| crystal | space group | case | method | remark | result | lab value |
|---|---|---|---|---|---|---|
| ErPd2Si2 | I4/mmm, #139 | - | r2SCAN | - | net magnetic moment μ 0.6 μB/atom | saturation moment per atom = 1.52 μB (single crystal, in a saturating field, along c, 1.8 K, vibrating-sample magnetometry at 120 kOe along the easy c axis) |
| Ti2Ta(10-11) surface | P6/mmm, #191 | film thickness 9.1 Å | r2SCAN+SOC | doubtful: the cells may differ in a second way, such as a distortion that only some of them made, so their differences needn't come from the stated change | density of states within about 0.2 eV of the Fermi energy 1.671 states/eV per atom | - |
| Sr2CaAu(0 1 0) surface | Pnma, #62 | film thickness 20.6 Å | r2SCAN | - | average nearest-neighbor distance ⟨d_NN⟩ 3.112 Å; extent of the slab's atomic coordinates along the surface normal 19.46 Å; shortest nearest-neighbor distance 2.986 Å | - |
| FeNi4 | I4/m | - | r2SCAN | - | v_L (polycrystal) 6.140 km s⁻¹; v_t (polycrystal) 3.271 km s⁻¹; Debye temperature derived from elastic moduli 492.5 K | - |
| Ni2As | Fm-3m | (111) surface, 9.3 Å film | HSEsol | - | E_vac − E_F 5.0 eV | - |
| Y2Cu3Zn4Al | P-4m2, #115 | neutral Cu-on-Zn antisite (site 1 of 3), cell size N_atoms = 40 | r2SCAN | - | density of states within about 0.4 eV of the Fermi energy 0.511 states/eV per atom | - |
| La2AuCu2 | P4/mbm, #127 | Zn substituting for Cu, site fraction 1/12 | PBEsol | - | substitutional energy -0.1 eV | - |
| CaNi2P4 | Fddd, #70 | - | SevenNet-l3i5 (machine-learned potential) | - | arithmetic mean of the Voigt and Reuss shear moduli 28.53 GPa; modulus of elasticity (Hill average) 78.25 GPa; ν_H 0.371; v_L (polycrystal) 5.849 km s⁻¹; v_t (polycrystal) 2.645 km s⁻¹; Debye temperature derived from elastic moduli 349.7 K | - |
| Mg3Cd4Se2Te5 | P1, #1 | Hg substituting for Cd (site 1 of 4), site fraction 1/8 | r2SCAN | - | unit cell dimension a 4.524 Å; length of lattice vector b 7.809 Å; unit-cell edge length c 13.46 Å; average nearest-neighbor distance at the 4-coordinate dopant site 2.839 Å; change in cell volume per atom 0.059 % | - |
| Hf3NbC2Si2 | P3m1, #156 | neutral Nb-on-Hf antisite (site 1 of 3), 32-atom host supercell, chemical potentials taken from the elemental phases | PBEsol | - | E_form 0.3 eV | - |
| YbBr2 | Pbcn | (110) surface, 10.1 Å film | r2SCAN | - | E_vac − E_CBM 2.5 eV | - |
| CuTl2PbN6O12 | Fmmm, #69 | neutral Cu-on-Tl antisite, 44-atom host supercell, chemical potentials taken from the elemental phases | PBEsol | - | E_form 1.8 eV | - |
| Hg3S2Se | Cm, #8 | neutral Se vacancy, cell size N_atoms = 36 | HSE06 | - | calculated widest gap in the density of states around E_F 1.116 eV; calculated energy separation between the highest filled and lowest empty states 1.116 eV | - |
| NiCu15 | P-6m2, #187 | - | r2SCAN+rVV10 | - | density of states within about 0.4 eV of the Fermi energy 0.350 states/eV per atom | - |
| SrIr2Si2(1 0 0) surface | P4/nmm, #129 | film thickness 6.2 Å | r2SCAN | - | specific surface energy 1.4 J m⁻² | - |
| 2H-NbSe2 | P63/mmc, #194 | W substituting for Nb, site fraction 1/8 | r2SCAN | - | density of states within about 0.4 eV of the Fermi energy 0.606 states/eV per atom | - |
| ZrTaW4 | P63mc, #186 | - | EAM (force field) | - | atomic volume 18 Å³ per atom | - |
| Ti3Pt2NiSi3(11-20) surface | P3m1, #156 | film thickness 8.1 Å | MS-PBEl | doubtful: it includes the strain energy of another functional's geometry | specific surface energy 2.2 J m⁻² | - |
| Rb3LaCl6(0 1 0) surface | C2/m, #12 | film thickness 8.0 Å | TM | doubtful: it includes the strain energy of another functional's geometry | specific surface energy 0.1 J m⁻² | - |
| CsZnAs(11-20) surface | P-6m2, #187 | film thickness 8.4 Å | HISS+SOC | - | calculated band-gap energy 2.0 eV | - |
| NiCu2Al(11-20) surface | R3m, #160 | film thickness 6.5 Å | LDA | - | E_vac − E_F 4.5 eV | - |
| Pd2ZnIn | Fm-3m, #225 | - | r2SCAN+SOC | - | density of states within about 0.4 eV of the Fermi energy 0.331 states/eV per atom | - |
| Y5Co2Si | Fmmm, #69 | Hf substituting for Y (5-fold site), site fraction 1/20 | r2SCAN | - | density of states within about 0.4 eV of the Fermi energy 0.896 states/eV per atom | - |
| HfMnAu4 | P4/mmm | (101) surface, 9.6 Å film | PBEsol | - | average nearest-neighbor distance ⟨d_NN⟩ 2.750 Å; extent of the slab's atomic coordinates along the surface normal 8.483 Å; shortest nearest-neighbor distance 2.699 Å | - |
| ordered Cd0.75Hg0.25Te | I-42m, #121 | Se substituting for Te, site fraction 1/16 | LDA | doubtful: it includes the strain energy of another functional's geometry | substitutional energy -0.4 eV | - |
| Sc5PtNi4(1 0 1) surface | P4/mmm, #123 | film thickness 9.3 Å | vdW-DF3-opt2 | doubtful: it includes the strain energy of another functional's geometry | specific surface energy 2.0 J m⁻² | - |
| Fe5Al | P4/mmm, #123 | - | PBEsol+DMFT | - | largest long-lived d-shell local moment in the paramagnetic state 1.900 Bohr magnetons; largest instantaneous d-shell moment m_inst 2.378 Bohr magnetons | - |
| RuO3 | P6322, #182 | Cl substituting for O, site fraction 1/18 | r2SCAN | - | density of states within about 0.4 eV of the Fermi energy 0.490 states/eV per atom | - |
| Y3Sc2InN6 | Cmmm | (010) surface, 14.2 Å film | LDA | - | calculated direct gap E_g,dir 0.219 eV | - |
| Cd4Sn8Zn4O15N | Cm, #8 | - | B3LYP | doubtful: the moment doesn't fit the electron count, so bands are partly filled on this k-mesh | calculated widest gap in the density of states around E_F 0.205 eV; calculated energy separation between the highest filled and lowest empty states 0.000 eV; largest on-site spin moment 0.108 Bohr magnetons | - |
| ordered Hf0.5Ti0.5N | R-3m, #166 | neutral Hf-on-Ti antisite, cell size N_atoms = 28 | HSE06 | - | density of states within about 0.4 eV of the Fermi energy 0.312 states/eV per atom | - |
| TiRuRhIn | F-43m, #216 | - | HSE06 | - | calculated band-gap energy 0.0 eV | - |